First-principles data

crystal	symmetry	system	theory	result	measured
MgCu3S4	P4mm	at 4 GPa	SevenNet-l3i5 (machine-learned potential)	atomic volume 16.8 Å³/atom	-
B2 ScAg	Pm-3m	-	TPSS	atomic volume 19.8 Å³/atom	volume = 19.86 Å³/atom (diffraction)
Ga4Te2SeS	P3m1	+2.4% biaxial strain in the (0001) plane	PET-MAD-S 1.6+D3(BJ) (machine-learned potential)	strain-induced change in total energy 9.015 meV atom⁻¹; mean in-plane stress (negative in compression) 2.220 GPa	-
ZrTaNb4N6	P3m1	+1.5% biaxial strain in the (0001) plane, other dimensions held	PBE	DOS near E_F (about ±0.4 eV) 0.264 states/eV per atom	-
calcite-type SrCO3	R-3c	-	r2SCAN	electron effective mass m* 0.69 m₀	-
VHfZrNbO8	I-4	-	r²SCAN+D3(BJ)	magnetization M 0.17 μB per atom	-
ZrMoN2	P-6m2	+1% biaxial strain in the (0001) plane	PET-OMAD-S (machine-learned potential)	frequency of the lowest Γ-point optical mode (negative values denote imaginary frequencies) 147.1 cm-1	-
Zr2Br3Cl5	P1	+1% biaxial strain in the (001) plane	PET-MAD-S 1.6+D3(BJ) (machine-learned potential)	atomic volume 29.8 Å³/atom	-
Au3In4Sn2	P-3m1	+2.25% uniaxial strain along [0001]	PET-OMat-S (machine-learned potential)	atomic volume 25.4 Å³/atom	-
Ga3NPAs	P3m1	-	LDA	length of lattice vector a 3.653 Å; c-axis length 9.055 Å; crystallographic density D_x 5.222 g/cm3; average nearest-neighbor distance ⟨d_NN⟩ 2.161 Å	-
InSbSeTe2	R3m	-	PBE+D3(BJ)	ΔE_f -0.25 eV atom⁻¹	-
RbYAl8	C2/m	+1% biaxial strain in the (010) plane	LDA	atomic volume 21.0 Å³/atom	-
Au2CuInSn4	Pmn2_1	at 0.5 GPa	LDA	DOS near E_F (about ±0.4 eV) 0.386 states/eV per atom	-
WGe2SiO8	Cmm2	-	PBE	DOS near E_F (about ±0.4 eV) 0.235 states/eV per atom	-
NaMnSiO4	Pnma	-	PBE+U	largest on-site spin moment 3.900 μB	-
2H-CuAlO2	P63/mmc	+2% biaxial strain in the (0001) plane, other dimensions held	CHGNet 0.3.0 (machine-learned potential)	strain-induced change in total energy 6.873 meV atom⁻¹; mean in-plane stress (negative in compression) 5.107 GPa	-